DFT results

Q: What does PBE give for an atomically thin sheet of O2Rh (-1% equibiaxial in-plane strain)?
A: The lowest optical phonon at the zone centre (negative if imaginary) is 456.4 cm⁻¹.

Task: estimate the PBEsol result for CeB3C3 (R3m) (-3% biaxial strain in the (0001) plane).
Answer: lattice constant a 5.843 Å, lattice constant c 6.480 Å, density 5.423 g/cm³, mean distance to the nearest neighbour 1.656 Å, shortest distance from B to its first shell of neighbours 1.527 Å and longest distance from B to its first shell of neighbours 1.593 Å

Q: What does MACE-MPA-0 (machine-learned potential) give for LaTiSi (I41md)?
A: The volume is 24.0 Å³ per atom.

Q: What does PBE+D3(BJ) give for Mo2NbReS8 (P-6m2) (-0.75% biaxial strain parallel to (0001))?
A: The volume is 17.3 Å³ per atom.

Task: estimate the Tersoff (force field) result for CSi7 (R3) (+1.6% biaxial strain parallel to (0001)).
Answer: volume 15.9 Å³ per atom

Q: What does PBEsol give for NbO4V (Cmmm) (pressure: 10 GPa) (remark: doubtful: differences from other cells or methods may come from unequal k-meshes, smearings or other settings)?
A: The largest spin moment on one atom is 1.117 μB.

Q: What does GW (G0W0@PBEsol) give for BiCa3Cl3 (Pm-3m)?
A: The calculated smallest direct gap is 3.294 eV.

Q: What does PBE give for WGeSiO6 (P2)?
A: The volume is 18.9 Å³ per atom.

Q: What does PBE give for wurtzite InSb (+2% biaxial strain parallel to (11-20))?
A: The lowest optical phonon at the zone centre (negative if imaginary) is 31.72 cm⁻¹.

Q: What does PW91 give for beta-PbO2 (P42/mnm)?
A: The lowest optical phonon at the zone centre (negative if imaginary) is -93.60 cm⁻¹.

Q: What does r2SCAN give for F6FeLiY (Cc)?
A: The largest spin moment on one atom is 3.710 μB.

Task: estimate the PBE+D3 result for CdGa4MgO8 (F-43m) (-2% biaxial strain parallel to (001)) (remark: doubtful).
Answer: hole mass (harmonic mean over directions) 1.083 m_e

Q: What does r2SCAN give for MnP-type NiSi?
A: The lattice constant a is 5.143 Å, the lattice constant b is 3.309 Å, the lattice constant c is 5.593 Å, the density is 6.055 g/cm³, the mean distance to the nearest neighbour is 2.265 Å and the shortest distance from Ni to its first shell of neighbours is 2.265 Å.
Experimentally, NiSi (Pnma) has a = 5.178, b = 3.331 Å (orthorhombic Pnma, Pnma setting, powder XRD, on the paper's own axes) and a density of 5.86 g/cm³ (B31 (MnP type)).

Q: What does PBE+D3(BJ) give for ordered InSe0.5S0.5 (R3m) (-0.75% biaxial strain parallel to (0001))?
A: The strain normal to the (0001) plane is 0.589 %.

Task: estimate the LDA result for ordered PtSe1.5Te0.5 (P3m1) (-0.8% biaxial strain parallel to (0001)).
Answer: density of states within about 0.2 eV of the Fermi level 0.551 states/eV per atom

Q: What does PBE give for B27-BTi (+3% biaxial strain parallel to (100))?
A: The density of states within about 0.2 eV of the Fermi level is 0.563 states/eV per atom, the energy relative to the unstrained cell is 26.59 meV/atom and the mean in-plane stress, positive in tension is 12.68 GPa.